Zr4Ti2NbBi [Amm2] by r²SCAN+SOC → energy of formation -0.04 eV/atom
BaUO4 (barium uranate) [Pbcm], lead replacing barium, 1 out of 4 by DD-r²SCANH → calculated widest gap near the Fermi level 4.650 eV, calculated gap between filled and empty levels 4.650 eV
W4Mo3(001) [C2/m], 15.6 Å thin film by r²SCAN+SOC (remark: doubtful: it includes the strain energy of another functional's geometry) → surface energy 4.04 J/m2
In4Al2P3As3 [R3], neutral phosphorus-on-arsenic antisite (site 2 of 3), 24-atom cell, μ_i = μ_i(pure element) by PET-MAD-S 1.6 (machine-learned potential) → defect formation energy -0.11 eV
Hf3PtS8, nanosheet by HSE06 → calculated widest gap near the Fermi level 2.077 eV, calculated gap between filled and empty levels 2.077 eV
MgZnSe2 [P3m1] by PET-OMat-S+D3(BJ) (machine-learned potential) → shear modulus (Hill average) 18.84 GPa, Young's modulus (Hill average) 50.73 GPa, elastic constant C11 82.91 GPa, elastic constant C12 44.32 GPa, elastic constant C13 35.65 GPa, elastic constant C33 97.83 GPa
NaCu3ZrSe2S2 [Cmm2] by LDA → calculated band gap 1.11 eV
Rh3Cu(100) [I4/mmm], 5.6 Å thin film by HSE03 → calculated band gap 0.00 eV
TaPt2 [I4/mmm], (110) surface, 7.2 Å film by AM05 (remark: doubtful: it includes the strain energy of another functional's geometry) → surface energy 2.20 J/m2
scheelite-type LuVO4 [I41/a], Dy substituting for Lu, 1 in 4 by HSE06 (remark: doubtful) → calculated widest gap near the Fermi level 4.172 eV, calculated gap between filled and empty levels 4.172 eV; vs expt.: undoped LuVO4 (I41/amd): band gap 3.76 eV (optical absorption)
Mg2NiO3(11-20) [P-3m1], 4.5 Å thin film by PBEsol → electron affinity 3.51 eV
epsilon-indium monoselenide [P-6m2] by HSE06 → calculated widest gap near the Fermi level 1.171 eV, calculated gap between filled and empty levels 1.171 eV; vs expt.: band gap 1.31 eV (4 K, near-band-edge photoluminescence peak)
CaGaAl2(001) [Pnma], 16.9 Å thin film by r2SCAN → surface energy 0.93 J/m2
LaAsS(010) [Pnma], 5.9 Å thin film by r²SCAN+D3(BJ)-ATM → work function 4.14 eV
CsK2At3 [P-3m1] by r2SCAN → volume 52.7 Å³/atom
MgRu4FeGa2 [P4/mmm], silicon replacing gallium (14-fold site), 1 out of 8 by PBEsol (remark: not the ground state) → density of states within about 0.4 eV of the Fermi level 0.807 states/eV per atom, spin polarisation near the Fermi level 9.31 %, net spin moment of the cell 9.183 μB, largest spin moment on one atom 2.368 μB
In8PAs6Sb [Fmm2], neutral In vacancy (next to 4 As), 32-atom cell, from the pure elements by r2SCAN (remark: doubtful) → defect formation energy 3.68 eV
Ba3Sr3Ir3AlGa2 [Cm] by SG4 → energy of formation -0.35 eV/atom
TaSi7C8 [R3m] by GFN1-xTB (tight binding) → density of states within about 0.4 eV of the Fermi level 0.155 states/eV per atom
La2W2O9 [P-1], bismuth replacing tungsten (5-fold site), 1 out of 4 by PBEsol0 → calculated widest gap near the Fermi level 2.879 eV, calculated gap between filled and empty levels 2.879 eV, net spin moment of the cell 1 μB, largest spin moment on one atom 0.556 μB
Ta7NbN6 [C2/m] by HSE06 → energy of formation -1.04 eV/atom
ordered Ga0.125Al0.875As0.5Sb0.5 [R3], neutral vacant aluminum site (site 2 of 3), 32-atom cell, μ_i = μ_i(pure element) by LDA (remark: doubtful: it includes the strain energy of another functional's geometry) → defect formation energy 2.09 eV
LiCd2AlSe4 [I-4], zinc replacing aluminum, 1 out of 5 by WC (remark: doubtful: it includes the strain energy of another functional's geometry) → substitution energy 2.00 eV
A15 Ta3Au [Pm-3n] by HISS → density of states within about 0.4 eV of the Fermi level 0.800 states/eV per atom